First-principles data

Crystal	Space group	Case	Theory	Remark	Result	experiment
Mo2W2TiC5	P3m1	-	WC	-	density of states within about 0.2 eV of the Fermi level 0.377 states/eV per atom; spin polarisation near the Fermi level 13.28 %; largest spin moment on one atom 0.387 μB	-
InSc3S	Pm-3m	-	optB86b-vdW	-	volume 22.0 Å³/atom	-
Mo3Ru2Nb	Amm2	-	PET-OMAD-S (machine-learned potential)	doubtful: the cell is unstable against strain in DFT	bulk modulus 254 GPa	-
ScSBr	C2/m	-	HSE06+D3	-	density 2.980 g/cm³; mean distance to the nearest neighbour 2.508 Å; lattice constant a 13.69 Å; lattice constant b 4.210 Å; lattice constant c 7.292 Å; β of the conventional cell 123.7 °	-
Li2CsTeI	I4mm	-	PET-OMAD-S (machine-learned potential)	-	energy of formation -1.24 eV/atom	-
K2HOCl	P21/m	-	r2SCAN	-	static permittivity 5.8	-
layered NbLiO2	-	-2% uniaxial deformation along [11-20]	PET-OMat-S+D3(BJ) (machine-learned potential)	-	volume 9.4 Å³/atom	unstrained NbLiO2 (P63/mmc): volume 9.66 Å³/atom (diffraction)
PbHgAu2Te4	I-42m	-	HSE06	-	density of states within about 0.2 eV of the Fermi level 0.193 states/eV per atom	-
RhSrO6I	P312	-	DD-RSH-CAM	-	calculated smallest direct gap 5.308 eV	-
Ga5P4Sb	I-4m2	-	evGW0@r2SCAN	-	calculated smallest direct gap 1.635 eV	-
YSeI	Pmmn	using the YSI cell parameters	HSE06+D3	without LO-TO splitting	top optical phonon 259 cm-1	-
Mg2Hg2Se3Te	P3m1	+1% biaxial strain in the (0001) plane	PBEsol	without LO-TO splitting	top optical phonon 297 cm-1	-
Mo2Nb2CN3	Pmm2	-	PET-OMat-S (machine-learned potential)	without LO-TO splitting	top optical phonon 634 cm-1	-
Pb4SSe2Te	R3m	under biaxial strain of +1.5% in the (11-20) plane	GFN1-xTB (tight binding)	-	lowest optical phonon at the zone centre (negative if imaginary) 39.91 cm⁻¹	-
SnAgSr	Imm2	-	HSEsol	-	calculated band gap 0.00 eV	-
Co3IrHf2	R-3m	-	PBEsol	doubtful: it relaxed to a cell whose proportions differ from the given one's by over 8%	net moment 0.06 μB/atom	-